CsGdZnTe₃ [Cmcm, No. 63]; PBE0; E_f: -1.3 eV per atom
spinel CuRh₂S₄ [Fd3̄m, No. 227]; r2SCAN; unit-cell edge length a: 9.806 Å [experimental value: a = 9.88 Å (cuprorhodisite)]
rock salt MnS, r²SCAN-relaxed geometry; PBE0; calculated energy gap: 3.6 eV
MgCu2 [Fd-3m]; optB86b-vdW; E_f: -0.1 eV per atom [experimental value: formation enthalpy = -35.1 kJ/mol (cubic, 298 K)]
orthorhombic YFeO₃, DFT+U geometry obtained with the r2SCAN functional; r2SCAN+U with independent particles and HSE06's gap, at 589 nm; index of refraction (n): 2.25; linear birefringence: 0.0545 [experimental value: size of the birefringence = 0.034 (single crystal, n_a - n_b, light along c, wavelengths 1100-1800 nm; later compensator data somewhat smaller, polarization rotation spectrum)]
rock-salt CaSe [Fm-3m]; r2SCAN+D4; highest Γ-point phonon frequency including LO-TO splitting: 267 cm⁻¹; ω_LO(Γ): 267 cm⁻¹ [experimental value: zone-centre LO phonon = 220 cm⁻¹]
IrSi₃ [P6₃mc, No. 186]; OFR2; volume per atom: 15 A^3/atom [experimental value: volume = 13.57 Å³/atom (diffraction)]
KNbO3 [Pm-3m]; LDA; elastic stiffness c33: 454 GPa; elastic stiffness c44: 95.7 GPa; elastic stiffness c66: 95.7 GPa [experimental value: C44 = 90 GPa (cubic, high-temperature cubic phase)]
AgBiP₂S₆ [P1̄, No. 2]; revPBE+D3; calculated min. direct gap: 1.40 eV [experimental value: band gap = 1.7 eV (powder, 295 K, diffuse reflectance)]
BaLa₂In₂S₇ [Pbam, No. 55]; BLYP; unit-cell edge length a: 12.003 Å; b-axis length: 12.888 Å; lattice constant c: 4.155 Å
NaBa₄Sb₃O₁₂ [Im3̄m, No. 229]; r2SCANh (remark: of the electrons alone, at long wavelengths); index of refraction (n): 1.95; linear birefringence: 0.000
C15 LuRh₂; vdW-DF3-opt2; unit-cell edge length a: 7.413 Å [experimental value: a = 7.412 Å (C15 Cu2Mg type)]
hexagonal YSi₂; HSE06; volume per atom: 19 A^3/atom [experimental value: volume = 17.71 Å³/atom (diffraction)]
stibnite Sb₂S₃ [Pnma, No. 62]; rVV10 (remark: without LO-TO splitting); ω_max(Γ): 312 cm⁻¹
orthorhombic PbHfO₃ [Pbam, No. 55]; r2SCAN; unit-cell edge length a: 5.870 Å; b-axis length: 11.734 Å; lattice constant c: 8.187 Å [experimental value: a = 5.84, b = 11.7, c = 8.19 Å (single crystal, 295 K, single-crystal X-ray diffraction, on the paper's own axes)]
CeRhAs [Pnma, No. 62]; rev-vdW-DF2; elastic stiffness c33: 210 GPa; elastic stiffness c44: 32.5 GPa; elastic stiffness c66: 40.9 GPa